{"formula": "RbZn4As3", "sg": "P4/mmm", "experiment": "band gap = 0.58 eV (polycrystal, Arrhenius fit of intrinsic resistivity above 595 K)", "xc": "DFT-HSE06", "calculated band gap [eV]": 0.69}
{"formula": "beta-BaHf(PO4)2", "xc": "GW (G0W0@r²SCAN)", "calculated band gap [eV]": 7.72}